DFT results

formula  space group  system  theory  remark  result  lab value
Co2Ag2Al3  Cm  -  EAM (force field)  doubtful: it relaxed to a cell whose proportions differ from the given one's by over 8%  Voigt–Reuss–Hill shear modulus 44.02 GPa; modulus of elasticity (Hill average) 118.4 GPa; ν (Hill average) 0.345; isotropic aggregate VP 5.353 km/s; transverse wave speed cT in a polycrystalline solid 2.606 km/s; Debye temperature from elastic constants 352.1 K  -
PdNb2O3S3  Cm, monoclinic  neutral O vacancy (site 2 of 3), 27-atom simulation cell  PBE+D3(BJ)  -  mean density of states in a window of roughly ±0.4 eV centred on EF 0.161 states/eV per atom  -
Bi2TeI  R-3m, rhombohedral  substitutional Br on the Te site, 12.5% Br-doped  PBE+D4  doubtful: the moment doesn't fit the electron count, so bands are partly filled on this k-mesh  cell spin magnetic moment 0.558 μB; maximum spin magnetic moment on a single atom 0.049 μB  -
rhombohedral CrCl3  -  -  DFT-LDA  -  net spin moment 0.75 μB/atom  saturation moment per atom 0.75 μB (rhombohedral low-temperature phase, in a saturating field, 2 K, magnetization)
MgMn6Al2GaAs3  P-6m2, hexagonal  -  DFT (PBE)  -  ΔHf -0.19 eV per atom  -
Rb2ClI  P4/mmm  Te substituting for Cl, 1 in 8  r2SCAN meta-GGA  -  cell spin magnetic moment 1 μB; maximum spin magnetic moment on a single atom 0.419 μB  -
KAlF4  I-4m2, tetragonal  substitutional Sr on the K site, 1 of 8 replaced  r²SCAN+rVV10  -  theoretical largest spacing between adjacent energy levels near the Fermi level 7.256 eV; theoretical energy of the lowest unoccupied state relative to the highest occupied state 0.000 eV  -
Zr2W2C3  R3m  neutral W vacancy (site 1 of 2), 28-atom cell, from the pure elements  SevenNet-l3i5 (machine-learned potential)  -  energy of formation 3.77 eV  -
MoRu  P-6m2, hexagonal  (11-20) face, 8.2 Å slab  DFT-LDA  -  work function 4.48 eV  -
ordered In0.6Ga0.4P  I-4m2, tetragonal  -  r²SCAN+rVV10  -  C33 116.5 GPa; C44 52.85 GPa  -
GaP  C2/m, monoclinic  neutral P vacancy, Ga-rich chemical potentials, 36 atoms per supercell, biaxial ε∥ = -1% in (11-20)  DFT-LDA  doubtful: it includes the strain energy of another functional's geometry  energy of formation 1.96 eV  -
CuInF4  C2/m  -  DFT (PBEsol)  without LO-TO splitting  ω_max(Γ) 485 cm⁻¹  -